Simulation summary

With r2SCAN meta-GGA, we obtain for orthorhombic Er3Ni2Bi3 (#44) a volume of 24.1 Å³ per atom.
Calculations on orthorhombic ordered AlSb0.5As0.5 (#26) with HSE06+D3 yield a computed band gap of 1.56 eV.
Calculations on GaN:Mg,Ge ([Mg] = 10^17.8 cm⁻³, [Ge] = 10^17.45 cm⁻³) grown at 1100 °C with anion share 1 with our DFT code (r²SCAN) yield a Fermi level at 300 K of 0.225 eV and an acceptor level of 0.218 eV.
With DFT (PBEsol), we obtain for Ga2SiO5 (P-1) a formation energy of -2.25 eV per atom.
Calculations on tetragonal Th2Ni2In (#127) with r2SCAN meta-GGA yield a volume of 21.6 Å³ per atom.
With r2SCAN meta-GGA, we obtain for rhombohedral BiCuO2 (#166) a density of 7.35 g/cm³, an energy above competing phases of 141 meV/atom and a cohesive energy of 3.84 eV/atom.
With r²SCAN+rVV10, we obtain for Y2GeI2 (R3m) a formation energy of -1.33 eV per atom.
With HSE06 hybrid DFT, we obtain for RbPb2Br5 (I4/mcm) a computed least direct gap of 3.96 eV. In experiments on RbPb2Br5 (I4/mcm), the optical gap is 3.36 eV (tetragonal (NH4)Pb2Br5 type, powder, 300 K, diffuse reflectance UV-Vis).
With VASP (RPBE), we obtain for Cu3Au/Rh(111) a lowest exchange energy with the second layer of 0.48 eV, a height of OH above the scaling line of -0.28 eV, an overpotential of oxygen reduction of 1.29 V and an overpotential of hydrogen evolution of 0.12 V.
With r2SCAN meta-GGA, we obtain for orthorhombic V3GeC (#63) a magnetic moment of 0.00 μB per atom.
Calculations on CuPt-ordered GaAs0.5P0.5 with HSE06 hybrid DFT yield a computed band gap of 1.75 eV. Experimentally, GaAs0.5P0.5 (alloy, F-43m) has a band gap of 2.05 eV.
Calculations on tetragonal Fe2Ni5Si (#123) with r2SCAN meta-GGA yield a volume of 10.8 Å³ per atom.
Calculations on 10^18 cm⁻³ Si in AlGaN with 85% Al, grown at 1050 °C and Δμ(N) = −0.3 eV with our DFT code (r²SCAN, Freysoldt) yield a log10 of the free electrons per cm³ of 16.49 and a supersaturation of the donor of 0.208 eV.
Calculations on the (211) facet of cubic Re3P7 (#229) with r2SCAN meta-GGA yield a surface energy of 0.89 J/m².
Calculations on Li2Ca3S4 (P63mc) with r2SCAN meta-GGA yield a formation energy of -2.12 eV per atom.
With vdW-DF-cx, we obtain for rhombohedral BaHgI (#166) a formation energy of -1.10 eV per atom.
Calculations on ZnInIO6 (P42nm) with HSE06+D3 yield a computed least direct gap of 2.69 eV, a density of 6.49 g/cm³ and an energy above competing phases of 41 meV/atom.
With PET-MAD corrected by r²SCAN+rVV10, by classical dynamics, we obtain for monoclinic K2Ag3Ca3Br11 (#8) (element: Ag, temperature: 600, vacancies: 0) a log tracer diffusion coefficient of Ag (or its upper limit) at 600 K in the perfect crystal of -5.14 log₁₀ of cm²/s, a log10 of Ag's ionic conductivity (or its upper limit) at 600 K in the perfect crystal, in dynamics under a potential corrected by DFT of -0.81 S/cm and an activation energy of Ag's diffusion in the perfect crystal, in dynamics under a potential corrected by DFT of 0.21 eV.
With r2SCAN meta-GGA, we obtain for hexagonal LaPdAs (#194) a volume of 22.4 Å³ per atom.
Calculations on tetragonal Cd2Ge5Se12 (#82) with r²SCAN+rVV10 yield a magnetic moment of 0.00 μB per atom.
With PBE with harmonic transition-state theory and trapping, we obtain for H in Rh with 2 ppm Pt at 150 °C and +1.5 GPa (remark: positive pressure is hydrostatic tension) a log10 of the apparent D in m²/s of -11.94 and a log10 of the permeability in mol/(m s Pa^½) of -14.63.
Calculations on ZnMo6S8 (P1) with a learned potential, on a structure that the potential relaxed and DFT didn't yield a volume by a learned potential, on a structure that it relaxed and DFT didn't of 17.76 Å³ per atom, a formation energy by a learned potential, on a structure that it relaxed and DFT didn't of -0.753 eV per atom and an energy above rivals by a learned potential, on a structure that it relaxed and DFT didn't of 45 meV per atom.
Calculations on monoclinic RbNaZnO2 (#15) with r2SCAN meta-GGA yield a computed band gap of 2.43 eV.
Calculations on the (10-11) surface of PrRh3B2 (P6/mmm) with r2SCAN meta-GGA yield a surface energy of 1.61 J/m².